Computed values

Compound & Symmetry & Case & Theory & Remark & Result & lab value \\
\hline
Bi$_3$SbTe$_6$ & - & sheet, -1.5% biaxial strain in its plane & DFT-PBEsol & - & electron affinity 4.16 eV & - \\
Mn2FeCo & Pmmm & +1% biaxial strain in the (001) plane & DFT (LDA) & doubtful & average DOS within approximately ±0.2 eV of the Fermi level 1.451 states/eV per atom & - \\
KTlBr$_2$ & P-3m1 & - & PBE0@PBE & - & calculated bandgap energy 4.74 eV & - \\
MgIr$_4$O$_8$ & R3m & - & DFT-PBEsol & - & ρ$_{calc}$ 9.675 g/cc; mean NN distance 2.009 Å; cell parameter a 6.205 Å; cell length c 14.22 Å; d$_{avg}$ (Ir site to first-shell neighbours) 2.029 Å & - \\
TiNiSi$_2$ & P4/mmm & - & revPBE & - & V/N 13.1 Å^3/atom & - \\
Sn2ScTaO6 & Fm-3m & at 20 GPa & LAK & - & V/N 12.5 Å^3/atom & - \\
half-Heusler MgCuSb & F-43m & -0.75% biaxial strain in the (001) plane & AM05 & - & V/N 19.8 Å^3/atom & unstrained MgCuSb (F-43m): volume = 19.55 Å³/atom (diffraction) \\
Mn$_3$CdO$_6$ & Cmmm & - & PBE+U & - & cell parameter a 7.091 Å; length of lattice vector b 10.17 Å; cell length c 3.165 Å & - \\
germanium monosulfide (GeS) & - & sheet, +2.4% biaxial strain in its plane & DFT (LDA) & - & electron affinity 3.79 eV & - \\
LuAu3Al7 & R-3c & -0.5% uniaxial strain along [11-20] & DFT-PBE & - & V/N 18.0 Å^3/atom & unstrained LuAu3Al7 (R-3c): volume = 17.52 Å³/atom (diffraction) \\
SnPS$_3$ & - & sheet & DFT-PBE & - & electron affinity 4.22 eV & - \\
WMoTe4 & - & sheet, -1.5% uniaxial strain in its plane, at right angles to a shortest lattice vector & PET-OMat-S (machine-learned potential) & - & energy difference ΔE with respect to the unstrained lattice 2.092 meV per atom; 2D uniaxial stress σ (positive in tension) -1.190 N/m & - \\
ordered Cs$_{0.5}$Li$_{0.5}$I & P-3m1 & - & DFT-PBE & - & electron effective mass m* 0.36 mₑ & - \\
GeZr2O6 & C222 & on the lattice of GeTi2O6 & DFT-PBE & - & frequency of the lowest Γ-point optical mode (negative values denote imaginary frequencies) -171.9 cm-1; mean clamped-ion dielectric constant 2.865; direction-averaged n(0) 1.693 & - \\
TiTa$_4$VC$_4$ & C2/m & -1% biaxial strain in the (001) plane & PET-OMat-S (machine-learned potential) & - & energy difference ΔE with respect to the unstrained lattice 3.716 meV per atom; average of the two in-plane principal stresses (tension taken as positive) -4.880 GPa & - \\
Mg$_4$GeHfO$_8$ & P3m1 & - & SevenNet-0 (machine-learned potential) & - & ΔH$_f$ -2.57 eV atom⁻¹ & - \\
MnCoNi$_2$ & F-43m & - & SevenNet-l3i5 (machine-learned potential) & - & ΔH$_f$ 0.03 eV atom⁻¹ & - \\
Ba$_2$BiNbO$_6$ & P4/mmm & at 4 GPa & DFT (r2SCAN) & - & average DOS within approximately ±0.2 eV of the Fermi level 0.124 states/eV per atom & - \\
ordered In$_{0.5}$Al$_{0.5}$N & P3m1 & +2% uniaxial strain along [0001] & DFT-PBE & doubtful & static relative permittivity 11.9 & - \\
orthorhombic perovskite sodium tantalate & Pnma & +2% uniaxial strain along [001] & DFT-PBE & - & V/N 12.3 Å^3/atom & unstrained NaTaO3 (Pnma): volume = 12.54 Å³/atom (diffraction) \\
ordered Mg$_{0.25}$Cd$_{0.25}$Zn$_{0.5}$O & Cm & -1% biaxial strain in the (001) plane & DFT-PBE & - & electron effective mass m* 0.17 mₑ & - \\
TaW3 & Pm-3n & - & DFT (LDA) & - & V/N 16.1 Å^3/atom & - \\
lithium indium oxide (LiInO$_2$) & I4$_1$/amd & - & DFT-PBEsol & - & frequency of the lowest Γ-point optical mode (negative values denote imaginary frequencies) 125.7 cm-1; mean clamped-ion dielectric constant 4.411; direction-averaged n(0) 2.100; birefringence (n$_e$ − n$_o$) -0.011 & - \\
Zr$_2$PtAg & P4/mmm & - & PET-OMat-S (machine-learned potential) & - & G$_H$ 16.02 GPa; Hill-averaged Young's modulus 46.11 GPa; elastic modulus C$_{11}$ 136.0 GPa; elastic modulus C$_{12}$ 128.4 GPa; elastic modulus C$_{13}$ 117.3 GPa; elastic modulus C$_{33}$ 141.5 GPa & - \\